First-principles data

Task: estimate the PET-MAD-S 1.6 (machine-learned potential) result for the (110) facet of tetragonal YScN₂ [P4/mmm] (7.0-Å-thick slab).
Answer: surface energy γ 1.15 J/m²

Task: estimate the PBE0@PBE result for the (10-10) surface of MgS [P63mc] (10.4 Å film).
Answer: E_vac − E_VBM 7.22 eV

Q: What does LDA (VWN) give for tetragonal LiCoAs [P4/nmm]?
A: The average DOS within approximately ±0.2 eV of the Fermi level is 0.790 states/eV per atom.

Q: What does PBEsol give for As substituting for Si in Fe3Si [Fm-3m] (1 in 8)?
A: The substitutional energy is 1.11 eV.

Task: estimate the PBEsol+D3(BJ) result for LiAgBi2O6 [R3].
Answer: average DOS within approximately ±0.4 eV of the Fermi level 0.420 states/eV per atom

Q: What does r2SCAN give for Sn substituting for As (4-fold site) in tetragonal YCuAs₂ [P4/nmm] (1 out of 16)?
A: The cell length a is 3.923 angstrom, the lattice constant c is 9.882 angstrom, the mean dopant-site bond length (CN = 4) is 2.593 angstrom and the relative change in mean atomic volume is 1.528 %.

Q: What does HSEsol give for the (010) facet of brannerite-type cadmium metavanadate [C2/m] (7.1-Å-thick slab)?
A: The E_vac − E_CBM is 4.45 eV.

Q: What does PBE give for the (110) facet of tetragonal RuCoSi₂ [P4/mmm] (6.2-Å-thick slab)?
A: The calculated band gap Eg is 0.00 eV.

Q: What does PET-OMat-S (machine-learned potential) give for neutral interstitial Sb in rhombohedral GeSb₂Se₂Te₂ [R3m] (28-site supercell, all Δμ = 0 relative to the elemental phases) (remark: doubtful: it includes the strain energy of another functional's geometry)?
A: The defect formation energy is 1.37 eV.

Task: estimate the SevenNet-l3i5 (machine-learned potential) result for tetragonal ordered Ge₀.₁Si₀.₉ [I4̄m2].
Answer: ΔHf 0.01 eV per atom

Task: estimate the PBE result for Ga substituting for Sn in SnGe [R-3m] (1 in 14).
Answer: average DOS within approximately ±0.4 eV of the Fermi level 0.209 states/eV per atom

Task: estimate the r2SCAN result for hexagonal ThPd₂H₂ [P6/mmm].
Answer: V/N 13.6 Å^3/atom

Q: What does PBE give for Ga substituting for Ge in rhombohedral ZnIn₂GeO₆ [R3̄] (1 out of 4)?
A: The calculated width of the largest electronic gap close to EF is 1.209 eV and the calculated occupied-unoccupied gap is 0.000 eV.

Task: estimate the PBEsol result for FeCu4Al5 [C2/m].
Answer: magnetic moment 0.07 μB per atom

Task: estimate the LDA result for substitutional As in trigonal sulfur [P3₁21] (+1.5% (0001) epitaxial strain, dopant fraction 1/24).
Answer: cell length a 4.392 angstrom, lattice constant c 4.345 angstrom, mean dopant-site bond length (CN = 2) 2.267 angstrom and relative change in mean atomic volume -0.114 %

Task: estimate the PET-OMAD-S (machine-learned potential) result for the (100) surface of Li2Ag5 [C2/m] (9.7 Å film).
Answer: surface energy γ 0.98 J/m²

Task: estimate the rev-vdW-DF2 result for the (112̄0) facet of hexagonal close-packed yttrium (3.6-Å-thick slab).
Answer: workfunction 2.98 eV
Measurements on Y (P63/mmc) find a work function of 3.1 eV (photoelectric measurement).

Q: What does r2SCAN give for rhombohedral Li₄Ag₂InBi [R3m]?
A: The average DOS within approximately ±0.4 eV of the Fermi level is 0.244 states/eV per atom.

Q: What does PBE+D3(BJ) give for an atomically thin sheet of monoclinic ordered Cd₀.₇₅Hg₀.₂₅Cl₁.₂₅Br₀.₇₅ [Cm] (1L)?
A: The average nearest-neighbor distance ⟨dNN⟩ is 2.700 angstrom, the thickness t measured between outermost atomic centres is 3.256 angstrom, the cell length a is 3.925 angstrom and the length of lattice vector b is 13.56 angstrom.

Q: What does r2SCAN+D4 give for monoclinic ordered Zn₀.₅Cd₀.₅S₀.₅Se₀.₃₇₅Te₀.₁₂₅ [Pm]?
A: The calculated band gap Eg is 0.95 eV.

Task: estimate the PBE result for the (110) facet of tetragonal ordered Sc₀.₅Al₀.₅N [P4/mmm] (8.7-Å-thick slab).
Answer: average nearest-neighbor distance ⟨dNN⟩ 2.079 angstrom, height difference between the highest and lowest nuclei in the film 6.593 angstrom and shortest interatomic distance 1.981 angstrom

Q: What does RPBE give for a neutral missing Bi atom in tetragonal Rb₂Mg₂SbBi [P4mm] (24-atom supercell)?
A: The calculated width of the largest electronic gap close to EF is 0.539 eV and the calculated occupied-unoccupied gap is 0.000 eV.

Task: estimate the PBEsol result for the (112̄0) facet of anti-CdCl2-type diyttrium carbide (7.1-Å-thick slab).
Answer: average DOS within approximately ±0.2 eV of the Fermi level 0.916 states/eV per atom

Task: estimate the PBEsol result for Ga substituting for Ge (next to 2 S and 2 Se) in monoclinic ordered GeS₀.₅Se₁.₅ [C2] (1 out of 12) (remark: doubtful: the moment doesn't fit the electron count, so bands are partly filled on this k-mesh).
Answer: net spin magnetic moment per cell 0.680 Bohr magnetons and maximum atom-resolved spin moment 0.052 Bohr magnetons